- ordered In0.2Al0.8N (space group No. 44): PBEsol (remark: without LO-TO splitting) top zone-centre optical mode 768 cm-1
- Ir5Pt3 (space group P4/mmm): SevenNet-l3i5 (machine-learned potential) lowest Γ-point phonon frequency excluding acoustic modes (imaginary reported as negative) 41.42 cm-1
- Sn2ZrS5Se (space group No. 156), -0.8% biaxial strain in the (0001) plane: SCAN+rVV10 volume 23.2 Å3/atom
- CoNiAg intermetallic (space group No. 107): r2SCAN volumetric mass density 9.625 g/cm^3, avg. NN distance rNN 2.476 angstrom, unit cell dimension a 2.660 angstrom, length of lattice vector c 11.00 angstrom, ⟨dNN⟩ (Ag site, 12-fold coordination) 2.725 angstrom
- chalcopyrite ZnSnP2 (space group I-42d): PET-OMat-S (machine-learned potential) mean κ_lat (T = 300 K) 33.04 W/(m K), κL perpendicular to c at room temperature 32.52 W/(m K), c-axis component of the lattice thermal conductivity tensor at room temperature 34.07 W/(m K), isotropic average of the lattice thermal conductivity tensor at room temperature in the absence of isotopic disorder 37.59 W/(m K); vs experiment: thermal conductivity = 4.2 W/(m K) (polycrystal, 300 K, flash thermal diffusivity)
- Cu2AuIn2 intermetallic (space group No. 156): PBEsol E_form -0.09 eV/atom
- ordered Si0.5Ge0.5 (space group No. 44), -2.4% biaxial strain in the (001) plane, other dimensions held: PBEsol calculated band gap 0.00 eV; vs experiment: Si0.5Ge0.5 (alloy, amorphous): optical gap = 1.43 eV (film, hydrogenated a-Si,Ge:H, about 50 at.% Ge, magnetron sputtered, Tauc plot)
- SrPdIn intermetallic (space group No. 187): PBEsol calculated band gap 0.00 eV
- MgHgZn2Se4 (space group P-4m2): PET-OMat-S (machine-learned potential) volume 26.1 Å3/atom
- γ-MoC (space group No. 187): PBEsol+DMFT maximum dynamically screened moment of a d shell in the paramagnetic state 0.079 μB, max. d-shell μ_inst 1.704 μB, quasiparticle mass enhancement 1.063
- Ti4CuAg (space group P4/mmm): r2SCAN ρ0 × λ (∥ c) 23.87 10⁻¹⁶ Ω m²
- InAl4P3Bi2 (space group No. 160): PET-OMAD-S (machine-learned potential) volume 25.5 Å3/atom
- LiRhIn2 intermetallic (space group No. 225): PET-OMAD-S (machine-learned potential) K0 98 GPa
- iron carbide Fe2C (space group No. 140), on the lattice of Fe2B: HSE06 electronic density of states near the Fermi level (within about 0.2 eV) 0.277 states/eV per atom, spin polarization near EF -15.57 %, maximum spin magnetic moment on a single atom 3.076 μB
- Na3TeF (space group Pm-3m), -2.4% biaxial strain in the (001) plane: LDA strain energy per atom 5.972 meV per atom, average in-plane stress (tensile positive) -2.207 GPa
- Ta3V2W intermetallic (space group No. 65): MS1 volume 15.9 Å3/atom
- yttrium lutetium scandium oxide Y6LuScO2 (space group No. 225): r2SCAN volume 23.5 Å3/atom
- Si3GeN4 (space group Pm): PET-OMat-S (machine-learned potential) K0 118 GPa
- rock-salt NaBr (space group Fm-3m): HSE06 calculated band gap 5.30 eV; vs experiment: band gap = 7.1 eV
- hafnium zirconium ruthenium antimonide HfZrRu2Sb2 (space group No. 115), -1.2% uniaxial strain along [110]: HSEsol volume 20.1 Å3/atom
- ordered Al0.5Ga0.5N (space group No. 160): r²SCAN-L calculated band gap 2.72 eV
- LaInO3 (space group P63/mmc), +1.2% biaxial strain in the (0001) plane: PBEsol (remark: without LO-TO splitting) top zone-centre optical mode 625 cm-1
- Mg2Zn2SeTe3 (space group P-4m2): PBEsol volume 29.0 Å3/atom
- Ti2TaAl3 (space group Cmmm): PBEsol electronic density of states near the Fermi level (within about 0.2 eV) 0.666 states/eV per atom, VRH shear modulus G 78.29 GPa, E_VRH 196.8 GPa, intraband plasma frequency ωp (isotropic average) 4.891 eV, (ρλ)_avg over directions 10.36 10⁻¹⁶ Ω m², isotropic Poisson ratio (VRH) 0.257
- rubidium sodium cadmium oxide RbNaCdO2 (space group No. 12): HSE06 calculated lowest direct bandgap 2.508 eV
- yttrium zirconium phosphide Y2ZrP3 (space group No. 139), +1% biaxial strain in the (001) plane: HSE06 volume 21.3 Å3/atom
- NbAu2 intermetallic (space group No. 139): BLYP (remark: doubtful: the cell is unstable against strain in DFT) elastic modulus C11 141.4 GPa, elastic modulus C12 167.3 GPa, elastic modulus C13 143.6 GPa, elastic modulus C33 169.6 GPa, elastic modulus C44 62.98 GPa
- lithium cobalt gallium selenide LiCo2GaSe4 (space group No. 121): PBEsol+U maximum spin magnetic moment on a single atom 2.465 μB
- Ni2GeO4 (space group No. 227), +1% biaxial strain in the (001) plane: mTASK net spin moment 0.57 μB per atom
- titanite-type CaGe2O5 (space group No. 15): HSE06 calculated band gap 4.63 eV
- 2H-SiC (space group No. 186): PBEsol+D3(BJ) calculated lowest direct bandgap 3.862 eV; vs experiment: SiC (cubic, F-43m): smallest direct gap = 6.0 eV (300 K)
- LaMg6Al2 (space group P4/mmm): PET-MAD-S 1.6 (machine-learned potential) K0 49 GPa